Calculated properties

With DFT (r2SCAN), we obtain for 2H-CuAlO2 a lattice thermal conductivity along a at 300 K by the Boltzmann equation in r2SCAN of 55.53 W/(m K), a lattice thermal conductivity along b at 300 K by the Boltzmann equation in r2SCAN of 55.53 W/(m K), a lattice thermal conductivity along c at 300 K by the Boltzmann equation in r2SCAN of 80.00 W/(m K), a free path beyond which half of the heat is carried at 300 K by the Boltzmann equation in r2SCAN of 75.0 nm, a mean lattice thermal conductivity with one isotope of each element at 300 K by the Boltzmann equation in r2SCAN of 64.66 W/(m K) and a share of the heat-carrying phonons' scattering that is by four-phonon collisions at 300 K by the Boltzmann equation in r2SCAN of 7.0 %. In the lab, CuAlO2 (delafossite, R-3m) shows a thermal conductivity of 3.5 W/(m K) (298 K) and a thermal conductivity of 3.5 W/(m K) (298 K, bulk material).

Calculations on KAlSb4 (space group Pnma) with r2SCAN+rVV10 yield a lattice thermal conductivity along a at 300 K by the Boltzmann equation in r2SCAN of 0.81 W/(m K), a lattice thermal conductivity along b at 300 K by the Boltzmann equation in r2SCAN of 3.30 W/(m K), a lattice thermal conductivity along c at 300 K by the Boltzmann equation in r2SCAN of 0.79 W/(m K), a free path beyond which half of the heat is carried at 300 K by the Boltzmann equation in r2SCAN of 16.9 nm, a mean lattice thermal conductivity with one isotope of each element at 300 K by the Boltzmann equation in r2SCAN of 1.66 W/(m K) and a share of the heat-carrying phonons' scattering that is by four-phonon collisions at 300 K by the Boltzmann equation in r2SCAN of 12.1 %.

Calculations on Al4GeO8 (space group C2/m) with DFT (r2SCAN) yield a lattice thermal conductivity along a at 300 K by the Boltzmann equation in r2SCAN of 16.35 W/(m K), a lattice thermal conductivity along b at 300 K by the Boltzmann equation in r2SCAN of 41.34 W/(m K), a lattice thermal conductivity along c at 300 K by the Boltzmann equation in r2SCAN of 20.21 W/(m K), a free path beyond which half of the heat is carried at 300 K by the Boltzmann equation in r2SCAN of 51.2 nm, a mean lattice thermal conductivity with one isotope of each element at 300 K by the Boltzmann equation in r2SCAN of 27.34 W/(m K) and a share of the heat-carrying phonons' scattering that is by four-phonon collisions at 300 K by the Boltzmann equation in r2SCAN of 2.7 %.

With DFT (r2SCAN), we obtain for Y3InO6 (space group R-3) a lattice thermal conductivity along a at 300 K by the Boltzmann equation in r2SCAN of 12.56 W/(m K), a lattice thermal conductivity along b at 300 K by the Boltzmann equation in r2SCAN of 12.56 W/(m K), a lattice thermal conductivity along c at 300 K by the Boltzmann equation in r2SCAN of 11.78 W/(m K), a free path beyond which half of the heat is carried at 300 K by the Boltzmann equation in r2SCAN of 99.0 nm, a mean lattice thermal conductivity with one isotope of each element at 300 K by the Boltzmann equation in r2SCAN of 12.30 W/(m K) and a share of the heat-carrying phonons' scattering that is by four-phonon collisions at 300 K by the Boltzmann equation in r2SCAN of 2.5 %.

With DFT (r2SCAN), we obtain for warwickite MgGaO(BO3) a lattice thermal conductivity along a at 300 K by the Boltzmann equation in r2SCAN of 6.31 W/(m K), a lattice thermal conductivity along b at 300 K by the Boltzmann equation in r2SCAN of 10.36 W/(m K), a lattice thermal conductivity along c at 300 K by the Boltzmann equation in r2SCAN of 7.26 W/(m K), a free path beyond which half of the heat is carried at 300 K by the Boltzmann equation in r2SCAN of 33.7 nm, a mean lattice thermal conductivity with one isotope of each element at 300 K by the Boltzmann equation in r2SCAN of 8.14 W/(m K) and a share of the heat-carrying phonons' scattering that is by four-phonon collisions at 300 K by the Boltzmann equation in r2SCAN of 6.5 %.

Calculations on AgInTe2 (space group I-42d) with DFT (r2SCAN) yield a lattice thermal conductivity along a at 300 K by the Boltzmann equation in r2SCAN of 1.80 W/(m K), a lattice thermal conductivity along b at 300 K by the Boltzmann equation in r2SCAN of 1.80 W/(m K), a lattice thermal conductivity along c at 300 K by the Boltzmann equation in r2SCAN of 2.00 W/(m K), a free path beyond which half of the heat is carried at 300 K by the Boltzmann equation in r2SCAN of 134.8 nm, a mean lattice thermal conductivity with one isotope of each element at 300 K by the Boltzmann equation in r2SCAN of 1.87 W/(m K) and a share of the heat-carrying phonons' scattering that is by four-phonon collisions at 300 K by the Boltzmann equation in r2SCAN of 30.5 %. When it is measured, the thermal conductivity is 1.57 W/(m K) (polycrystal, 295 K, less the electrons' part, laser flash) and the thermal conductivity is 0.015 W/(cm K) (chalcopyrite).

With DFT (r2SCAN), we obtain for CuIn3Se5 (space group P1) a lattice thermal conductivity along a at 300 K by the Boltzmann equation in r2SCAN of 2.91 W/(m K), a lattice thermal conductivity along b at 300 K by the Boltzmann equation in r2SCAN of 3.20 W/(m K), a lattice thermal conductivity along c at 300 K by the Boltzmann equation in r2SCAN of 3.43 W/(m K), a free path beyond which half of the heat is carried at 300 K by the Boltzmann equation in r2SCAN of 84.3 nm, a mean lattice thermal conductivity with one isotope of each element at 300 K by the Boltzmann equation in r2SCAN of 3.13 W/(m K) and a share of the heat-carrying phonons' scattering that is by four-phonon collisions at 300 K by the Boltzmann equation in r2SCAN of 13.0 %.

Calculations on Al2Te3 (space group Cc) with r2SCAN+rVV10 yield a lattice thermal conductivity along a at 300 K by the Boltzmann equation in r2SCAN of 3.02 W/(m K), a lattice thermal conductivity along b at 300 K by the Boltzmann equation in r2SCAN of 2.67 W/(m K), a lattice thermal conductivity along c at 300 K by the Boltzmann equation in r2SCAN of 4.11 W/(m K), a free path beyond which half of the heat is carried at 300 K by the Boltzmann equation in r2SCAN of 66.1 nm, a mean lattice thermal conductivity with one isotope of each element at 300 K by the Boltzmann equation in r2SCAN of 3.30 W/(m K) and a share of the heat-carrying phonons' scattering that is by four-phonon collisions at 300 K by the Boltzmann equation in r2SCAN of 11.5 %.